Within r²SCAN, scheelite-type rubidium periodate is found to have a volume of 19.1 Å³ per atom. In experiments on RbIO4 (I41/a), the volume is 19.04 Å³/atom (diffraction). C54 titanium digermanide was studied in GGA-PBE, where its bulk modulus equals 112 GPa. Within r²SCAN, monoclinic Mg2O6RuSc (Pc) is found to have a lead of parallel spins over the best other order of -16 meV per magnetic atom. orthorhombic BaPO3F (barium monofluorophosphate) (Pnma) was studied in r²SCAN+rVV10, where its computed least direct gap equals 6.13 eV. Within GGA-PBE, orthorhombic Au3Rb2Tl (Pmma) is found to have a density of 8.57 g/cm³, a cohesive energy of 2.40 eV/atom and a states at Fermi level of 0.11 per eV per atom. Within GGA-PBE, orthorhombic AlNaRb2Sb2 (Ibam) is found to have a net magnetic moment of 0.00 μB per atom. orthorhombic CuO4Y2 (Cmce) (double counting: following, kelvin: 600) was studied in PBEsol+DMFT at 600 K, paramagnetic, where its paramagnet's largest lasting local moment along one axis by DMFT equals 0.8 μB and its largest instantaneous local moment along one axis by DMFT equals 0.92 μB. Within HSE, RbSrBi (P4/nmm) is found to have a computed least direct gap of 1.24 eV. monoclinic CeLa2O5 (C2/c) was studied in r²SCAN, where its electronic permittivity by r2SCAN equals 4.60. monoclinic LaNaOs4P4 (C2/m) (ISPIN = 1) was studied in r²SCAN+rVV10, where its volume equals 17.2 Å³ per atom. hexagonal CNa4O3Te2 (P-6m2) was studied in r²SCAN, where its formation energy equals -1.43 eV per atom. Sr2MnTcO6 (Fm-3m) was studied in r²SCAN, where its density equals 6.05 g/cm³, its energy above competing phases equals 24 meV/atom, its cohesive energy equals 5.52 eV/atom and its states at Fermi level equals 0.17 per eV per atom. Within r²SCAN+D4, tetragonal AsF3I2 (I-4) is found to have a volume of 24.8 Å³ per atom. Within r²SCAN, orthorhombic TaB4 (tantalum tetraboride) (Cmcm) is found to have a net magnetic moment of 0.00 μB per atom. Within PBE0, rhombohedral CrF6Fe (R-3) is found to have a formation energy of -2.87 eV per atom. Within GGA-PBE, ZrSi (Fm-3m) is found to have a volume of 19.6 Å³ per atom. Experiment gives ZrSi (Cmcm) a volume of 17.49 Å³/atom (diffraction).